DFT results

With r2SCAN+D4, we obtain for Zn₃PI₃ in Pm (under uniaxial strain of -3.6% in the [100] direction) a strain energy per atom of 8.178 meV per atom and a σ_uniaxial (tensile > 0) of -2.495 GPa.
Calculations on HfNI in P4/nmm with HSE06+D3(BJ) yield a softest optical mode frequency at q = 0 (negative if unstable) of 12.61 cm-1.
With DFT (PBEsol), we obtain for Al₂BeTeSe₃ in P1 an E_f of -0.69 eV/atom.
Calculations on AlIn₄P₄As in Imm2 with PET-OMAD-S (machine-learned potential) yield a θD from the mean sound velocity of 296.0 K.
Calculations on KSbS₂ in C2/c with HSE06 hybrid DFT yield a theoretical smallest valence-to-conduction band gap at the same k-point of 2.330 eV. In the lab, it shows a band gap of 1.67 eV (polycrystal, 300 K, database entry flagged as not calculated).
Calculations on Al₂GaN₃ in P4/nmm (under an applied pressure of 20 GPa) with HSE06 hybrid DFT yield a theoretical smallest valence-to-conduction band gap at the same k-point of 4.493 eV. Experimentally, Al2GaN3 (alloy, P63mc) has a band gap of 4.87 eV (film, optical transmittance and reflectance).
Calculations on Tl2Ga3P3S3 in Pm (on the lattice of Tl2In3P3S3) with HSE06 hybrid DFT yield a theoretical smallest valence-to-conduction band gap at the same k-point of 0.980 eV.
Calculations on RuPtW in P4/nmm with LAK yield a N(E) within ~0.2 eV of EF of 0.554 states/eV per atom.
With r2SCAN+SOC, we obtain for Ga₄In₂As₃Sb₃ in P3m1 an E_f of -0.31 eV/atom.
Calculations on GaNiRhZr in F-43m with HSE06 hybrid DFT (remark: without LO-TO splitting) yield a highest Γ-point phonon frequency of 212 cm-1.
Calculations on PdMo₈ in I4/mmm with PET-MAD-S 1.6 (machine-learned potential) yield a volume of 15.8 A^3/atom.
Calculations on Ag2CuGaF6 in C2/m with r2SCAN+D4 yield an E_f of -1.88 eV/atom.